Calculated properties

Ga4AlP5 (Imm2)
functional: PET-MAD-S 1.6 (machine-learned potential)
incompressibility: 79 GPa

Ta6CN2 (P312)
functional: MACE-MPA-0 (machine-learned potential)
incompressibility: 295 GPa

cubic perovskite SnCaO3
functional: DFT-r2SCAN
incompressibility: 173 GPa
experimental value: SnCaO3 (Pnma): bulk modulus = 162.6 GPa (single crystal, single-crystal X-ray diffraction under pressure)

Al2NiCo (Pmm2)
functional: PET-OMat-S (machine-learned potential)
incompressibility: 143 GPa

Sb3Se8 (R-3)
functional: DFT-PBE
remark: doubtful: it relaxed to a cell whose proportions differ from the given one's by over 8%
incompressibility: 25 GPa

Na2LiRh3O6 (C2/m)
functional: SevenNet-l3i5 (machine-learned potential)
incompressibility: 131 GPa

Ge-I
functional: DFT (LDA)
incompressibility: 72 GPa
experimental value: bulk modulus = 77 GPa (experimental reference value)

GaAl2LuO6 (Cm)
functional: MACE-MPA-0+D3(BJ) (machine-learned potential)
incompressibility: 162 GPa

Zn5CdS3O3 (P3m1)
functional: DFT-r2SCAN
incompressibility: 96 GPa

Re2BiCsO8 (P-3m1)
functional: PET-MAD-S 1.6 (machine-learned potential)
incompressibility: 18 GPa

B3 ZnO
functional: PBEsol+D3
incompressibility: 131 GPa
experimental value: ZnO (wurtzite, P63mc): bulk modulus = 142.6 GPa

Ga2Al2P3N (I-42m)
functional: PET-OMat-S (machine-learned potential)
incompressibility: 93 GPa

HfTiN2 (C2/m)
functional: PET-OMAD-S (machine-learned potential)
incompressibility: 261 GPa

Mg3Zn2O5 (C2/m)
functional: DFT-PBEsol
incompressibility: 168 GPa

GaAl3Sb2As2 (Cmm2)
functional: DFT-PBEsol
incompressibility: 61 GPa

MoW2Si6 (C222)
functional: DFT-PBE
incompressibility: 216 GPa

In3AlSb4 (P-43m)
functional: DFT-PBE
incompressibility: 40 GPa

Al6As2PSb3 (P31m)
functional: SevenNet-0+D3(BJ) (machine-learned potential)
incompressibility: 64 GPa

TiCs2PCl (P-6m2)
functional: SevenNet-0 (machine-learned potential)
incompressibility: 21 GPa

Cu3AgO2 (R-3m)
functional: MACE-MPA-0 (machine-learned potential)
incompressibility: 72 GPa

Sn3Mn6MgGe3 (P-6m2)
functional: PET-OMat-S (machine-learned potential)
incompressibility: 94 GPa

Ti2VFe3 (P-3m1)
functional: PET-OMat-S (machine-learned potential)
incompressibility: 188 GPa

CaF2-type NiSi2
functional: DFT-r2SCAN
incompressibility: 160 GPa

Au (Fm-3m)
functional: DFT-r2SCAN
incompressibility: 154 GPa
experimental value: bulk modulus = 180 GPa (fcc)

Zr4LuLa3O14 (R-3m)
functional: SevenNet-l3i5 (machine-learned potential)
incompressibility: 158 GPa

NbTaP2 (Pc)
functional: PET-MAD-S 1.6 (machine-learned potential)
incompressibility: 170 GPa

Mo3W (Cmme)
functional: EAM (force field)
incompressibility: 276 GPa

MoZrN2 (P-6m2)
functional: DFT-PBEsol
incompressibility: 305 GPa

Ga2In3P3As2 (R3m)
functional: MACE-MPA-0 (machine-learned potential)
incompressibility: 65 GPa

thortveitite-type V2Cd2O7
functional: PET-OMat-S (machine-learned potential)
incompressibility: 81 GPa

Be6P2BiAs (Fmm2)
functional: DFT-r2SCAN
incompressibility: 83 GPa

Sn2ZnMg3O8 (Pm)
functional: rigid-ion Morse (force field)
incompressibility: 140 GPa